First-principles data

| Crystal | Space group | Case | Functional | Electron affinity [eV] | experimental value |
|---|---|---|---|---|---|
| (010)-oriented orthorhombic ordered Sn0.5Ge0.5O2 surface | No. 65 | 6.6 Å slab | PBE0@PBE | 5.9 | - |
| (010)-oriented monoclinic BaSe2 surface | No. 15 | 12.0 Å slab | PW91 | 3.3 | - |
| (110)-oriented cubic CdS surface | No. 216 | 4.2 Å slab | GGA-PBEsol | 4.0 | CdS (P63mc): electron affinity 4.8 eV (single crystal, photoemission) |
| (10-10)-oriented 2H-SiC surface | - | H-terminated 8.0 Å slab | HSE06@PBE | 1.6 | - |
| (11-20)-oriented trigonal ordered In0.5Ga0.5As surface | No. 156 | 10.3 Å slab | GGA-PBEsol | 4.1 | - |
| (010)-oriented monoclinic MgCd2SeTe2 surface | No. 8 | 4.5 Å slab | GGA-PBE | 3.4 | - |
| (100)-oriented monoclinic SiGeN2O surface | No. 4 | 4.8 Å slab | HSE06@PBE | 3.9 | - |
| orthorhombic Sb2Se3 | No. 62 | two-dimensional (2D) nanosheet, thickness of 2 layers | r2SCAN+D3(BJ) | 4.2 | Sb2Se3 (Pnma): electron affinity 4.15 eV |
| (100)-oriented orthorhombic Ga3As2Sb surface | No. 44 | 8.3 Å slab | GGA-PBEsol | 4.0 | - |
| GeCrTe3 | - | two-dimensional (2D) nanosheet | HSE | 4.2 | - |
| (11-20)-oriented trigonal ordered Mg0.5Zn0.5O surface | No. 156 | 8.2 Å slab | GGA-PBE | 3.2 | - |
| rhombohedral BiSbSe2Te | No. 160 | two-dimensional (2D) nanosheet, thickness of 2 layers | RPBE+D3 | 4.7 | - |
| YPO4 | - | film, in (100) orientation,, ~10 Å thick | WC | 2.3 | - |
| rhombohedral GaS | No. 166 | two-dimensional (2D) nanosheet, thickness of 3 layers | DFT-LDA | 4.1 | - |
| (100)-oriented tetragonal GeO2 surface | - | 15.6 Å slab | DFT-LDA | 6.3 | - |
| SrHfCO | R3m | (11-20) surface, 5.2 Å film | GGA-PBE | 2.5 | - |